First-principles data

GGA-PBEsol predicts that monoclinic lead(II) titanate (PbTiO3) (P2_1/m) (ε_biax = +1.5% in the (100) plane) has a mean atomic volume of 15.4 Å^3/atom. Measurements on unstrained PbTiO3 (P4mm) find a volume of 12.66 Å³/atom (90 K, diffraction).
r²SCAN predicts that Nb2W (I4/mmm) has a mean atomic volume of 17.2 Å^3/atom.